Simulation summary

Q: What does PBEsol give for Mg4SiGe [P4/mmm]?
A: The theoretical band gap is 0.00 eV.

Task: estimate the HSE06@PBE result for GeSi3 [Cm].
Answer: theoretical band gap 1.08 eV

Task: estimate the GFN1-xTB (tight binding) result for orthorhombic Mo3WS8 [Imm2, orthorhombic] (ε_[001] = +0.75%, uniaxial).
Answer: theoretical band gap 1.45 eV

Q: What does LDA give for PtNiSi2 [P4mm] (+1% uniaxial strain along [100])?
A: The theoretical band gap is 0.00 eV.

Q: What does HSE06@PBE give for hexagonal La2O3 [P-3m1] (+2% uniaxial strain along [0001], other dimensions held) (remark: doubtful)?
A: The theoretical band gap is 5.83 eV.
When unstrained La2O3 (P-3m1) is measured, the band gap is 5.5 eV.

Q: What does HSE06 give for SnGeSi2O8 [Pmmm]?
A: The theoretical band gap is 4.27 eV.

Q: What does GW (G0W0@PBE) give for half-Heusler ScNiBi (under biaxial strain of -2.4% in the (001) plane, other dimensions fixed)?
A: The theoretical band gap is 0.46 eV.

Task: estimate the HSE06@PBE result for orthorhombic Si2CO6 [C222, orthorhombic].
Answer: theoretical band gap 7.82 eV

Q: What does LDA give for monoclinic GeSi5C5Sn [Pm, monoclinic]?
A: The theoretical band gap is 0.00 eV.

Q: What does PBE give for orthorhombic WMo2Si6 [C222, orthorhombic] (under biaxial strain of +1.5% in the (010) plane)?
A: The theoretical band gap is 0.00 eV.

Task: estimate the HSE06@PBE result for tetragonal K3ZnH5 [I4/mcm, tetragonal] (under biaxial strain of +1.5% in the (001) plane, other dimensions fixed).
Answer: theoretical band gap 4.80 eV

Task: estimate the PBEsol result for monoclinic AgInCuSn [Pm, monoclinic] (under biaxial strain of -2.4% in the (001) plane).
Answer: theoretical band gap 0.00 eV

Task: estimate the WC+SOC result for alpha-WC (sheared by +2.4% between the [1-100] and [11-20] axes).
Answer: theoretical band gap 0.00 eV
Measurements on unstrained WC (P-6m2) find a band gap of 0 eV (a metal, no gap).

Task: estimate the vdW-DF-C09 result for tetragonal HfZrN2 [P4/mmm, tetragonal] (under biaxial strain of +3% in the (100) plane).
Answer: theoretical band gap 0.00 eV

Task: estimate the r²SCAN result for GaAlO3 [R3c] (-1% uniaxial strain along [1-100]).
Answer: theoretical band gap 4.74 eV
As measured, GaAlO3 (alloy, R-3c) has a band gap of 6.45 eV (film, XPS energy-loss onset).

Task: estimate the PBE+rVV10L result for hexagonal Pt2Si (under 5 GPa).
Answer: theoretical band gap 0.00 eV

Q: What does PBEsol give for tetragonal Ca2TiVO6 [P4/mmm, tetragonal] (using the Sr2TiVO6 cell parameters)?
A: The theoretical band gap is 0.00 eV.

Q: What does HSE06@PBE give for alpha-quartz SiO2 [P3221]?
A: The theoretical band gap is 7.87 eV.
Measurements on it find a band gap of 9.0 eV (quartz, approximate).

Task: estimate the HSE06 result for trigonal WMoSe2Te2 [P3m1, trigonal] (ε_[11-20] = +1.5%, uniaxial).
Answer: theoretical band gap 0.90 eV

Q: What does r²SCAN+rVV10 give for monoclinic Zr5TiN6 [C2/m, monoclinic] (ε_[001] = +3%, uniaxial)?
A: The theoretical band gap is 0.00 eV.

Task: estimate the GW (G0W0@PBEsol) result for rhombohedral La2MoO6 [R-3, rhombohedral].
Answer: theoretical band gap 3.94 eV
As measured, La2MoO6 (I-42m) has a band gap of 3.65 eV (powder, absorption edge from reflection spectrum).

Q: What does PBE0@PBE give for rock-salt NaCl (using the AgCl cell parameters)?
A: The theoretical band gap is 7.40 eV.
Experiment gives unstrained NaCl (rock salt (B1), Fm-3m) a band gap of 8.44 eV.

Q: What does LDA give for hexagonal BaHfS3 [P63/mmc, hexagonal]?
A: The theoretical band gap is 0.00 eV.

Q: What does PBE+D3(BJ) give for TiSn2S2Se4 [P3m1] (-2% uniaxial strain along [11-20])?
A: The theoretical band gap is 0.00 eV.

Q: What does r²SCAN give for rhombohedral Sc6InN7 [R-3m, rhombohedral]?
A: The theoretical band gap is 0.66 eV.

Q: What does PBE0@PBE give for trigonal Ga5AlP6 [P3m1, trigonal]?
A: The theoretical band gap is 2.80 eV.

Q: What does HSE06@PBE give for hexagonal LaH2F [P6/mmm, hexagonal] (ε_[11-20] = +0.8%, uniaxial)?
A: The theoretical band gap is 3.19 eV.

Q: What does PBE+D3(BJ) give for trigonal HfTi4Se10 [P-3m1, trigonal] (+1.5% axial strain along [1-100] at fixed cross-section)?
A: The theoretical band gap is 0.00 eV.

Task: estimate the PBEsol result for HfZrTi2O8 [C222] (+1.5% biaxial strain in the (001) plane).
Answer: theoretical band gap 2.27 eV

Task: estimate the GW (G0W0@PBE) result for BN [Fm-3m].
Answer: theoretical band gap 1.66 eV
Experimentally, BN (phase not stated) has a band gap of 5.9 eV (298 K).

Task: estimate the GW (G0W0@PBE) result for rhombohedral Sb2Se2Te [R-3m, rhombohedral] (under biaxial strain of +1% in the (0001) plane).
Answer: theoretical band gap 0.29 eV

Q: What does PBEsol give for Sr2InTaO6 [I4/m]?
A: The theoretical band gap is 4.17 eV.
Experiment gives Sr2InTaO6 (P21/c) a band gap of 3.84 eV (powder, diffuse reflectance).